NaDyS2 (R-3m): calculated and measured properties

Lattice constant c. Calculations give 19.72 Å with GGA-PBEsol and 20.03 Å with GGA-PBE. In the lab it is 19.92 Å (α-NaFeO2 type, X-ray diffraction) and 19.898 Å (powder, diffraction).

Lattice constant a. Calculations give 3.989 Å with GGA-PBE and 3.931 Å with GGA-PBEsol. In the lab it is 3.978 Å (α-NaFeO2 type, X-ray diffraction).